formula	space group	case	method	remark	result	measured
ZnSi3O7	Cc	neutral Zn interstitial, 44-atom cell	LDA	-	calculated widest gap near the Fermi level 2.836 eV; calculated gap between filled and empty levels 2.836 eV	-
La2TaN3O	Immm	-	DD-r2SCANH	-	calculated widest gap near the Fermi level 1.336 eV; calculated gap between filled and empty levels 1.336 eV	-
delafossite AlCuO<sub>2</sub>	R-3m	P on the Cu site (PCu), 1 in 13	PBEsol+U	-	calculated widest gap near the Fermi level 1.077 eV; calculated gap between filled and empty levels 0.436 eV	-
Cd<sub>6</sub>S<sub>2</sub>SeTe<sub>3</sub>	P3m1	neutral Te on the Cd site (TeCd) (site 2 of 6), 36-atom cell	HSE06	-	calculated widest gap near the Fermi level 1.058 eV; calculated gap between filled and empty levels 1.058 eV	-
ZnTiF6	P-31c	neutral Zn vacancy, 48-atom cell	DD-r2SCANH	-	calculated widest gap near the Fermi level 7.162 eV; calculated gap between filled and empty levels 1.323 eV; net spin moment of the cell 2 μB; largest spin moment on one atom 0.182 μB	-
As<sub>3</sub>Ba<sub>2</sub>Cd<sub>2</sub>	C2/m	neutral As vacancy defect (VAs) (8-fold site), 42-atom cell	r2SCAN	-	calculated widest gap near the Fermi level 0.373 eV; calculated gap between filled and empty levels 0.000 eV	-
AgCNO	P2<sub>1</sub>/m	-	HSE06+D3(BJ)	-	calculated widest gap near the Fermi level 4.466 eV; calculated gap between filled and empty levels 4.466 eV	-
Re₂SeTe₃	P1̄	neutral Teᵢ, 36-atom supercell	PBE0	-	calculated widest gap near the Fermi level 1.086 eV; calculated gap between filled and empty levels 1.086 eV	-
Ga2Al4As5Sb	R3	Zn substituting for Ga (next to 4 As), 1 in 8	r2SCAN+rVV10	-	calculated widest gap near the Fermi level 1.217 eV; calculated gap between filled and empty levels 0.000 eV	-
Ba<sub>2</sub>GeO<sub>6</sub>Zr	Fm-3m	Al on the Ge site (AlGe), 1 in 4	r2SCAN	-	calculated widest gap near the Fermi level 4.442 eV; calculated gap between filled and empty levels 0.000 eV	-
Ba<sub>2</sub>S<sub>4</sub>Te	P2<sub>1</sub>/m	Cl on the S site (ClS) (site 1 of 3), 1 in 16	PBE0	-	calculated widest gap near the Fermi level 1.794 eV; calculated gap between filled and empty levels 0.601 eV; net spin moment of the cell 1 μB; largest spin moment on one atom 0.085 μB	-
ordered In<sub>0.25</sub>Ga<sub>0.375</sub>Al<sub>0.375</sub>As	R3m	-	HSE06	-	calculated widest gap near the Fermi level 1.081 eV; calculated gap between filled and empty levels 1.081 eV	-
Mg<sub>2</sub>Nb<sub>2</sub>O<sub>7</sub>	P-1	neutral Mg on the Nb site (MgNb) (6-fold site), 44-atom cell	r2SCAN+D3(BJ)-ATM	doubtful	calculated widest gap near the Fermi level 2.571 eV	-
Cd4Hg2S3Se3	Pmm2	neutral Cd vacancy (site 4 of 4), 24-atom cell	PBEsol	-	calculated widest gap near the Fermi level 0.539 eV; calculated gap between filled and empty levels 0.000 eV	-
cinnabar-type HgSe	-	Pt on the Hg site (PtHg), 1 in 12	GW (G₀W₀@r2SCAN)	-	calculated widest gap near the Fermi level 0.781 eV; calculated gap between filled and empty levels 0.781 eV	undoped HgSe (F-43m): band gap = 0.0 eV (zero-gap material)
wurtzite CdSe	P6<sub>3</sub>mc	-	TM	-	calculated widest gap near the Fermi level 0.828 eV; calculated gap between filled and empty levels 0.828 eV	band gap = 1.73 eV (wurtzite)
2H-Te<sub>2</sub>W	-	-	PBEsol	-	calculated widest gap near the Fermi level 0.810 eV; calculated gap between filled and empty levels 0.810 eV	Te2W (1T' monolayer, Pmn21): band gap = 0.06 eV (monolayer, film, ARPES)
mullite-type Al<sub>4</sub>Bi<sub>2</sub>O<sub>9</sub>	-	Ti on the Al site (TiAl) (6-fold site), 1 in 8	HSEsol	-	calculated widest gap near the Fermi level 2.807 eV; calculated gap between filled and empty levels 1.093 eV; net spin moment of the cell 1 μB; largest spin moment on one atom 0.732 μB	-
CsCu<sub>2</sub>Sc<sub>3</sub>Te<sub>6</sub>	C2/m	neutral Cu on the Sc site (CuSc) (6-fold site), 36-atom cell	r2SCAN+D3(BJ)-ATM	-	calculated widest gap near the Fermi level 0.444 eV; calculated gap between filled and empty levels 0.000 eV	-
ordered In<sub>0.375</sub>Ga<sub>0.125</sub>Al<sub>0.5</sub>N	P3m1	neutral Ga interstitial (Ga<sub>i</sub>), 48-atom cell	HSE06	-	calculated widest gap near the Fermi level 0.452 eV; calculated gap between filled and empty levels 0.000 eV	-
Br<sub>6</sub>FeZr	C2/m	Te on the Br site (TeBr) (site 2 of 2), 1 in 24	rVV10	-	calculated widest gap near the Fermi level 0.232 eV; calculated gap between filled and empty levels 0.232 eV	-
Ag<sub>3</sub>CuF<sub>8</sub>	R-3m	neutral Ag interstitial (Ag<sub>i</sub>), 24-atom cell	r2SCAN+rVV10	-	calculated widest gap near the Fermi level 1.703 eV; calculated gap between filled and empty levels 0.000 eV	-
As<sub>2</sub>B<sub>4</sub>PSb	Pmm2	N on the P site (NP), 1 in 8	DD-RSH-CAM	-	calculated widest gap near the Fermi level 1.174 eV; calculated gap between filled and empty levels 1.174 eV	-
Al<sub>5</sub>As<sub>7</sub>Ga<sub>2</sub>	R3m	neutral Al on the Ga site (AlGa) (site 1 of 2), 42-atom cell	GW (G₀W₀@r2SCAN)	-	calculated widest gap near the Fermi level 1.903 eV; calculated gap between filled and empty levels 1.903 eV	-